First-principles data

Compound; Symmetry; Case; Functional; Remark; Result; measured
Al6Fe5; Immm; under biaxial strain of -0.5% in the (010) plane; DFT-r2SCAN; -; "mean density of states in a window of roughly ±0.4 eV centred on E_F 0.647 states/eV per atom; spin polarization P close to the Fermi level -40.80 %; largest atomic spin magnetic moment 2.179 μ_B"; -
Pd9CrSc2; P4/mmm; -; mBEEF; -; magnetic moment per atom 0.23 μ_B/atom; -
La3Ga4; Immm; -; MACE-MPA-0 (machine-learned potential); -; B_0 44 GPa; -
Cu2Nb; Immm; -; revTPSS; doubtful; "mean density of states in a window of roughly ±0.2 eV centred on E_F 0.549 states/eV per atom; Fermi velocity averaged over the Fermi surface 3.880 10⁵ m/s"; -
PdAlCl6; P-1; on the lattice of PdGaCl6; DFT-PBEsol; doubtful: the average over energy may be far from the value at the Fermi level itself, and can even change the other way; mean density of states in a window of roughly ±0.2 eV centred on E_F 0.648 states/eV per atom; -
TlIBr6; R-3m; -; DFT-HSE06; -; calculated minimum vertical band gap 2.131 eV; -
TaYN2O; P3221; -; DFT-HSE06; -; calculated electronic band gap 2.93 eV; TaYN2O (alloy, Pnma): band gap = 2.1 eV (diffuse reflectance)
C9H10As2; P21; -; r²SCAN+D3(BJ); doubtful; electron effective mass m* 3.17 mₑ; -
Fe2Nb2Sc2SiGe3; Cm; under biaxial strain of -1.5% in the (100) plane; DFT-PBEsol; -; "mean density of states in a window of roughly ±0.2 eV centred on E_F 0.693 states/eV per atom; elastic strain energy 6.007 meV per atom; average in-plane stress (tensile positive) -4.237 GPa"; -
Be4CsP3; P4/mmm; -; MACE-MPA-0 (machine-learned potential); -; ΔH_f -0.35 eV atom⁻¹; -
Re3ZrS5Te3; P3m1; -; r²SCAN+D3(BJ); -; V/N 21.3 Å³ per atom; -
Co2MgF6; P-31m; -; DFT-r2SCAN; doubtful: it relaxed to a cell whose proportions differ from the given one's by over 8%; V/N 11.0 Å³ per atom; -
Na5LiSbAs; R3m; -; PET-OMat-S (machine-learned potential); -; V/N 26.5 Å³ per atom; -
orthorhombic perovskite yttrium scandate; -; -; DFT-r2SCAN; -; longest Sc–neighbour distance in the first coordination sphere 2.130 Å; -
P4SO6; P21/c; under 1 GPa; PBEsol+D3(BJ); -; calculated electronic band gap 3.06 eV; -
CdZnRh4Mg6Si4; Cm; -; DFT-r2SCAN; -; "ρ 5.375 g/cm³; average nearest-neighbour interatomic distance 2.573 Å; cell length a 18.97 Å; cell parameter along the b axis 4.146 Å; unit-cell parameter c 7.195 Å; conventional-cell β 112.2 degrees"; -
NiScO3; R-3c; -; DFT-r2SCAN; -; V/N 9.7 Å³ per atom; -
MgLa2GeO6; R-3; -3% biaxial strain in the (0001) plane; DFT-r2SCAN; -; average in-plane stress (tensile positive) -11.95 GPa; -
Ti4VS6Se4; P3m1; using the VSn4S6Se4 cell parameters; rVV10; -; "average nearest-neighbour interatomic distance 2.547 Å; average Ti-site bond length (6 nearest neighbors) 2.564 Å"; -
Co5Ge3; Cmmm; under biaxial strain of +2.4% in the (010) plane; DFT-PBEsol; doubtful; elastic strain energy 13.46 meV per atom; -
CH3N3O2S; P-1; +2% uniaxial strain along [001]; DD-r²SCANH; -; calculated electronic band gap 8.27 eV; -
C6H6N2O2Te; P-1; under biaxial strain of -2% in the (001) plane; r²SCAN+D3(BJ); -; calculated minimum vertical band gap 2.372 eV; -
SnNiCo2; P4/mmm; using the Pd2NiSn cell parameters; PBEsol+SOC; -; magnetic moment per atom 0.59 μ_B/atom; -
IrGd5LaSe2; Amm2; -; DFT-r2SCAN; -; magnetic moment per atom 4.48 μ_B/atom; -
Sc7Ge2Te2; Imm2; -; DFT (LDA); -; mean density of states in a window of roughly ±0.4 eV centred on E_F 1.069 states/eV per atom; -
AlPt2; Pmma; under biaxial strain of -1.5% in the (001) plane; DFT-PBEsol; -; "mean density of states in a window of roughly ±0.4 eV centred on E_F 0.231 states/eV per atom; elastic strain energy 8.353 meV per atom; average in-plane stress (tensile positive) -6.200 GPa"; -
In3As2Sb; Immm; +3% biaxial strain in the (001) plane; DFT-r2SCAN; -; "mean density of states in a window of roughly ±0.2 eV centred on E_F 0.564 states/eV per atom; elastic strain energy 12.60 meV per atom; average in-plane stress (tensile positive) 2.585 GPa"; -
Rh4NiPtAl6; C2/m; -; MACE-MPA-0 (machine-learned potential); -; V/N 13.5 Å³ per atom; -
Sr2Ca2SiGe; Imma; -1.5% biaxial strain in the (001) plane; CHGNet 0.3.0+D3(BJ) (machine-learned potential); doubtful: it relaxed to a cell whose proportions differ from the given one's by over 8%; "elastic strain energy 1.754 meV per atom; average in-plane stress (tensile positive) -0.616 GPa"; -
C4H8CuN2O4; P21/c; under 2 GPa; PBEsol+DMFT; -; "largest persistent d-electron local moment in the paramagnet 0.808 μ_B; largest instantaneous d-shell magnetic moment 0.912 μ_B"; -
Bi3SbSeTe5; Pm; -; HSEsol; -; calculated electronic band gap 0.52 eV; -
Ga3AlPAs2Sb; P1; -; PET-OMAD-S (machine-learned potential); -; V/N 23.4 Å³ per atom; -